We ran r2SCAN on Sn2Si4C5Ge (Pm, #6) (-1.2% uniaxial strain along [100]) and found that its first-shell Sn bond distance (max.) is 2.439 angstrom and its strain averaged over the two transverse directions is 0.349 %. When ordered Ge0.75Si0.25O2 (Cmmm, #65) (+1% biaxial strain in the (001) plane) is calculated with TASK, the directional harmonic mean hole mass ⟨1/mh*⟩⁻¹ is 1.331 m_0. When matlockite-type SrFBr (P4/nmm, #129) is calculated with PBE+D3(BJ), the calculated minimum vertical band gap is 5.060 eV. When GaB2N3 (P-6m2) is calculated with rev-vdW-DF2, the electronic density of states near the Fermi level (within about 0.4 eV) is 0.278 states/eV per atom. We ran PET-OMat-S+D3(BJ) (machine-learned potential) on Ga2Te5 (I4/m) and found that its formation energy per atom is -0.22 eV per atom. We ran r2SCAN on K3TaNb2O9 (potassium tantalum niobium oxide) (Cm, #8) (+2% biaxial strain in the (100) plane) and found that its directional harmonic mean hole mass ⟨1/mh*⟩⁻¹ is 1.738 m_0. We ran revTPSS on Y3GeN3O2 (Fmm2, #42) (on the lattice of La3GeN3O2) (remark: doubtful: a control may not isolate what it is meant to, or may not be quite as described) and found that its me* is 1.04 m_0. We ran PW91 on WNbGeSi3 (Amm2, #38) and found that its average volume per atom is 14.8 Å³/atom. When V2CN (P4/mmm, #123) (-2.4% biaxial strain in the (110) plane) is calculated with PBE, the lattice parameter along the a axis is 2.907 angstrom, the cell parameter along the c axis is 4.040 angstrom, the ρ is 6.224 g/cc, the average nearest-neighbor distance is 2.019 angstrom, the min. N–1NN distance is 2.019 angstrom and the first-shell N bond distance (max.) is 2.092 angstrom. We ran PBEsol on hcp ruthenium (P6_3/mmc, #194) (-0.5% biaxial strain in the (0001) plane) and found that its lattice parameter along the a axis is 2.675 angstrom, its cell parameter along the c axis is 4.261 angstrom, its ρ is 12.72 g/cc, its average nearest-neighbor distance is 2.631 angstrom, its min. Ru–1NN distance is 2.631 angstrom and its first-shell Ru bond distance (max.) is 2.675 angstrom. As measured, unstrained Ru (hcp, P63/mmc) has a = 2.704, c = 4.282 Å (298 K). As measured, unstrained Ru (hexagonal close packed, P63/mmc) has a density of 12.2 g/cm³. We ran SCAN on KBaZrNbO6 (F-43m) (+1.6% biaxial strain in the (001) plane) (remark: doubtful: the result may have an error that comes from the set-up or the analysis) and found that its me* is 0.53 m_0. We ran PBEsol on zirconium disulfide (ZrS2) (I-42d, #122) and found that its bulk modulus is 8 GPa. As measured, ZrS2 (P-3m1) has a bulk modulus of 32.7 GPa (powder, synchrotron XRD without pressure medium). When zinc germanium nitride (ZnGeN2) (P-6m2, #187) is calculated with LDA (remark: without LO-TO splitting), the highest optical phonon frequency at Γ is 672 cm-1. Experiment gives ZnGeN2 (Pna21) a highest zone-centre phonon of 785.9 cm⁻¹ (single crystal, polarized micro-Raman). We ran PBEsol on AlBAs2 (P3m1) and found that its electronic density of states near the Fermi level (within about 0.4 eV) is 0.287 states/eV per atom. When ordered Ba0.5Sr0.5HfO3 (P4/mmm, #123) is calculated with PBEsol (remark: without LO-TO splitting), the highest optical phonon frequency at Γ is 817 cm-1. When RuNb2N3 (I4/mmm) is calculated with MACE-MPA-0 (machine-learned potential) (remark: doubtful: it relaxed to a cell whose proportions differ from the given one's by over 8%), the formation energy per atom is -0.51 eV per atom. When PtPdSi2 (platinum palladium silicide) (Pmn2_1, #31) is calculated with MACE-MPA-0 (machine-learned potential), the average volume per atom is 15.0 Å³/atom. When Ta3VO10 (tantalum vanadium oxide) (Pm, #6) is calculated with PBE, the directional harmonic mean hole mass ⟨1/mh*⟩⁻¹ is 2.195 m_0. When Ta2CrMoP4 (tantalum chromium molybdenum phosphide) (P3m1, #156) is calculated with rSCAN (remark: doubtful: it includes the strain energy of another functional's geometry), the formation energy per atom is -0.75 eV per atom. We ran PBEsol on ordered PdGe0.125Si0.875 (Cm, #8) and found that its average volume per atom is 14.7 Å³/atom. We ran PBE0@PBE on a two-dimensional crystal of ordered In0.5Ga0.5S (-1.5% uniaxial strain in its plane, at right angles to a shortest lattice vector) (remark: doubtful) and found that its E_vac − E_CBM is 3.41 eV. We ran PBEsol on rock-salt LiCl (Fm-3m) (+0.8% biaxial strain in the (110) plane) (remark: doubtful) and found that its directional harmonic mean hole mass ⟨1/mh*⟩⁻¹ is 1.108 m_0. When intermetallic Fe7Co6Ni (P2/m, #10) (-0.5% biaxial strain in the (001) plane) is calculated with r2SCAN, the magnetic moment is 2.33 μB per atom. When Na2HfMoO6 (sodium hafnium molybdenum oxide) (R3, #146) is calculated with PET-MAD-S 1.6+D3(BJ) (machine-learned potential), the average volume per atom is 11.8 Å³/atom.